Simulation summary

Formula & Symmetry & System & Theory & Result & lab value \\
\hline
MgSe & P4/nmm & - & r2SCAN+rVV10 & density 3.61 g/cm³; energy above competing phases 157 meV/atom; cohesive energy 3.58 eV/atom & MgSe (phase not stated): cohesive energy 662 kJ/mol, or 3.43 eV per atom (heats of formation); MgSe (rock salt, Fm-3m): density 4.21 g/cm³ \\
GaLaSrO$_{4}$ & I4mm & - & r2SCAN & volume 13 Å³ per atom & - \\
ZnV$_{4}$Sb$_{2}$ & I4/mcm & - & r2SCAN+rVV10 & density 6.94 g/cm³; energy above competing phases 62 meV/atom; cohesive energy 4.05 eV/atom; states at Fermi level 0.07 per eV per atom & - \\
ordered Sn$_{0.1}$Ge$_{0.9}$ & P2/c & - & r2SCAN+rVV10 & formation energy 0.0 eV per atom & - \\
Lu2RuAl & P4/mmm & - & r2SCAN & shear modulus 57 GPa; Young's modulus 143 GPa & - \\
Ca$_{2}$ThMoO$_{12}$AsP(100) surface & I4$_{1}$md & - & r2SCAN & ionization energy 7.3 eV & - \\
ReCu$_{2}$Cl$_{6}$ & Pnn2 & - & r2SCAN+rVV10 & largest atomic moment 1.72 μB; magnetisation 0.00 T; lead of parallel spins over the best other order -24 meV per magnetic atom & - \\
GaCo$_{3}$Ge$_{2}$(0001) surface & P6/mmm & - & PET-MAD & adsorption energy of whole H2O by a learned potential, which relaxed the structures -0.17 eV & - \\
TaSi$_{2}$P$_{4}$ & P6$_{3}$/mmc & - & r2SCAN & formation energy -0.4 eV per atom & - \\
Ca2IrAs & Amm2 & - & r2SCAN+rVV10 & formation energy -0.8 eV per atom & - \\
WNbB & Fmmm & - & r2SCAN & magnetic moment 0.0 μB per atom & - \\
V$_{2}$O$_{5}$ & P2$_{1}$/m & - & r2SCAN+rVV10 & volume 12 Å³ per atom & V2O5 (Pmmn): volume 12.80 Å³/atom (292 K, diffraction) \\
Hf$_{2}$CsTe$_{3}$Se & P2$_{1}$/m & - & r2SCAN+rVV10 & density 6.36 g/cm³; energy above competing phases 17 meV/atom; cohesive energy 4.67 eV/atom; states at Fermi level 0.36 per eV per atom & - \\
Li7Sr8Mg3Ga8Al14N31 & P1 & - & r2SCAN & magnetic moment 0.0 μB per atom & - \\
Zr2Fe3Ni & Pmma & (012) surface & r2SCAN & surface energy 2.3 J/m² & - \\
Zr$_{3}$MgLi$_{4}$N$_{6}$ & P3m1 & - & r2SCAN & volume 11 Å³ per atom & - \\